Simulation summary

We ran r2SCAN+U on LuO₄W in No. 2 and found that its modulus of rigidity (G) is 67 GPa and its elastic modulus (E) is 176 GPa.

When 413 MAX phase AlN₃Ti₄ is calculated with DFT (r2SCAN), the modulus of rigidity (G) is 163.8 GPa and the elastic modulus (E) is 391 GPa. In experiments on it, the shear modulus is 127 GPa and the Young's modulus is 310 GPa.

When Y5Bi4Se in I4/m is calculated with r2SCAN+rVV10, the modulus of rigidity (G) is 40 GPa and the elastic modulus (E) is 98 GPa.

When Bi₃Ca₃Rh₂ in No. 63 is calculated with DFT-PBEsol, the modulus of rigidity (G) is 28 GPa and the elastic modulus (E) is 72 GPa.

We ran DFT (r2SCAN) on Fe6CoSi in P4/mmm and found that its modulus of rigidity (G) is 86 GPa and its elastic modulus (E) is 224 GPa.

We ran DFT (r2SCAN) on In₄PtY in No. 63 and found that its modulus of rigidity (G) is 32 GPa and its elastic modulus (E) is 86 GPa.

When GaNi₁₄Sn in No. 123 is calculated with DFT (r2SCAN), the modulus of rigidity (G) is 89 GPa and the elastic modulus (E) is 232 GPa.

When Cu₂SnTe₃ in No. 44 is calculated with r2SCAN+rVV10, the modulus of rigidity (G) is 23 GPa and the elastic modulus (E) is 61 GPa.

We ran DFT (r2SCAN) on Ca7SiN6 in Pbcn and found that its modulus of rigidity (G) is 59 GPa and its elastic modulus (E) is 145 GPa.

When HfZrTi2P2 in Pmc21 is calculated with DFT (r2SCAN), the modulus of rigidity (G) is 98 GPa and the elastic modulus (E) is 245 GPa.

When AuNaSn in No. 62 is calculated with DFT (r2SCAN), the modulus of rigidity (G) is 19 GPa and the elastic modulus (E) is 51 GPa.

When Cs₂Hf₃Se₆ in No. 12 is calculated with r2SCAN+rVV10, the modulus of rigidity (G) is 25 GPa and the elastic modulus (E) is 62 GPa.

When Ge₃MgTb₂ in No. 62 is calculated with DFT (r2SCAN), the modulus of rigidity (G) is 46 GPa and the elastic modulus (E) is 113 GPa.

We ran DFT (r2SCAN) on Sc2Ge3 in Immm and found that its modulus of rigidity (G) is 48 GPa and its elastic modulus (E) is 123 GPa.

When terbium titanate in No. 227 is calculated with DFT (r2SCAN), the modulus of rigidity (G) is 112 GPa and the elastic modulus (E) is 284 GPa.

We ran r2SCAN+rVV10 on K₂O₉Si₃Ti in No. 146 and found that its modulus of rigidity (G) is 43 GPa and its elastic modulus (E) is 101 GPa.

We ran r2SCAN+U on spinel zinc ferrite and found that its modulus of rigidity (G) is 75 GPa and its elastic modulus (E) is 198 GPa. In experiments on ZnFe2O4 (Fd-3m), the shear modulus is 62.5 GPa (single crystal, Hill average of ultrasonic elastic constants of Watanabe et al.).

When Y6In2O in Fm-3m is calculated with r2SCAN+rVV10, the modulus of rigidity (G) is 37 GPa and the elastic modulus (E) is 94 GPa.

When Co2FeO4 in Imma is calculated with DFT (r2SCAN), the modulus of rigidity (G) is 71 GPa and the elastic modulus (E) is 190 GPa.

When GeSe₂Sn in No. 26 is calculated with r2SCAN+rVV10, the modulus of rigidity (G) is 21 GPa and the elastic modulus (E) is 50 GPa.

We ran DFT (r2SCAN) on TiFe14Al in Cmmm and found that its modulus of rigidity (G) is 76 GPa and its elastic modulus (E) is 197 GPa.

We ran DFT (r2SCAN) on La₂N₃W in No. 71 and found that its modulus of rigidity (G) is 83 GPa and its elastic modulus (E) is 211 GPa.

We ran DFT (r2SCAN) on Mg2NCl in R-3m and found that its modulus of rigidity (G) is 55 GPa and its elastic modulus (E) is 136 GPa.

We ran DFT (r2SCAN) on O₄SbTi in No. 2 and found that its modulus of rigidity (G) is 69 GPa and its elastic modulus (E) is 178 GPa.

When A15 AuTa₃ in No. 223 is calculated with DFT (r2SCAN), the modulus of rigidity (G) is 83 GPa and the elastic modulus (E) is 220 GPa.

When GeO₈Ti₃ in No. 215 is calculated with DFT (r2SCAN), the modulus of rigidity (G) is 32 GPa and the elastic modulus (E) is 91 GPa.

We ran DFT (r2SCAN) on Al₂O₁₅Ti₇ in No. 12 and found that its modulus of rigidity (G) is 95 GPa and its elastic modulus (E) is 249 GPa.

When Ga4C3 in R-3m is calculated with DFT (r2SCAN), the modulus of rigidity (G) is 107 GPa and the elastic modulus (E) is 258 GPa.

When barium germanate in No. 2 is calculated with DFT (r2SCAN), the modulus of rigidity (G) is 25 GPa and the elastic modulus (E) is 65 GPa.

When Cd₃STe₂ in No. 44 is calculated with DFT (r2SCAN), the modulus of rigidity (G) is 15 GPa and the elastic modulus (E) is 41 GPa.

When CdMgSe₂ in No. 33 is calculated with r2SCAN+rVV10, the modulus of rigidity (G) is 15 GPa and the elastic modulus (E) is 42 GPa.

We ran DFT (r2SCAN) on N₄ScZr₅ in No. 12 and found that its modulus of rigidity (G) is 103 GPa and its elastic modulus (E) is 259 GPa.